We ran LAK on MnPt15 in Pm-3m and found that its net spin moment is 0.20 μ_B/atom.
We ran RPA@r2SCAN on HfTiFe3As2 in R3m, #160 and found that its formation energy is -0.45 eV per atom.
We ran r²SCAN on Cd3HgZn4Se8 in R3m, #160 (external pressure of 6 GPa) and found that its volume per atom is 23.7 Å3/atom.
When ZnCN2 in R-3m, #166 (uniaxially strained by +2% along [1-100]) is calculated with r2SCAN+rVV10, the E_strained − E_unstrained is 1.483 meV atom⁻¹ and the uniaxial stress σ (positive in tension) is 2.411 GPa.
We ran HSE06 on rock-salt InSe in Fm-3m (at 1.5 GPa) and found that its N(E) within ~0.2 eV of EF is 0.427 states/eV per atom and its ⟨vF⟩ is 9.613 10⁵ m/s.
When Cu4In3Bi in C2/c, #15 is calculated with PBEsol, the formation energy is 0.05 eV per atom.
We ran r2SCAN+D3(BJ) on SeO2 in Pmc21, #26 ((100) plane strained biaxially by +1.5%) and found that its energy at which optical absorption first reaches 10 per micrometre is 4.466 eV, its power reflection coefficient at 589 nm is 13.27 %, its index of refraction n for 589 nm light is 2.146, its extinction coefficient κ (λ = 589 nm) is 0.000, its index of refraction n for 193 nm light is 2.209 and its extinction coefficient κ (λ = 193 nm) is 1.353. In the lab, unstrained SeO2 (P42/mbc) shows a refractive index of 1.76 (at 589 nm).
We ran PBEsol on P2-type NaCoO2 and found that its elastic stiffness constant C33 is 240.3 GPa, its elastic stiffness constant C44 is 61.46 GPa, its ν_VRH is 0.264, its longitudinal wave speed cL in a polycrystal is 7.245 km s⁻¹, its aggregate shear-wave velocity VS is 4.104 km s⁻¹ and its elastic Debye temperature θD is 645.6 K.
When gadolinium aluminum garnet (Gd3Al5O12) is calculated with mTASK, the largest atomic spin magnetic moment is 6.771 μB.
When MgZnBi4Se8 in R3m, #160 is calculated with SOGGA, the average electron effective mass is 0.26 mₑ.
When Si5C in P2/m, #10 ((001) plane strained biaxially by -0.75%) is calculated with r²SCAN, the a is 6.223 angstrom, the b-axis lattice constant is 3.544 angstrom, the c lattice constant is 8.865 angstrom, the mass density is 2.589 g/cc, the average distance from each atom to its closest neighbor is 2.080 angstrom and the shortest bond length from C to its first coordination sphere is 1.630 angstrom.
When Pb7SSe4Te2 in R-3m, #166 is calculated with PET-OMat-S (machine-learned potential), the elastic stiffness constant C44 is 34.65 GPa, the ν_VRH is 0.287, the longitudinal wave speed cL in a polycrystal is 3.046 km s⁻¹, the aggregate shear-wave velocity VS is 1.665 km s⁻¹ and the elastic Debye temperature θD is 175.9 K.
When YCuO3 in R-3c, #167 is calculated with MS-B86bl, the N(E) within ~0.2 eV of EF is 0.230 states/eV per atom.
When Ni4RhAl5 in P4/mmm, #123 is calculated with PBEsol, the N(E) within ~0.2 eV of EF is 0.382 states/eV per atom.
We ran HSE06 on K2NiF4-type Ca2GeO4 in I4/mmm and found that its volume per atom is 11.7 Å3/atom. In experiments on Ca2GeO4 (Pnma), the volume is 14.46 Å³/atom (295 K, diffraction).
We ran PET-OMat-S (machine-learned potential) on Zr3CrAl2C2 in P3m1, #156 and found that its bulk modulus K is 124 GPa.